DFT results

ilmenite-type MgGeO$_{3}$ (space group R-3, No. 148), at 4 GPa
functional: GGA-PBEsol
volume per atom: 9.6 A^3/atom
experimental value: MgGeO3 (R-3) at ambient pressure: volume = 9.67 Å³/atom (diffraction)

rock-salt InP (space group Fm-3m, No. 225)
functional: GGA-PBE
volume per atom: 21.2 A^3/atom
experimental value: InP (F-43m): volume = 25.27 Å³/atom (diffraction)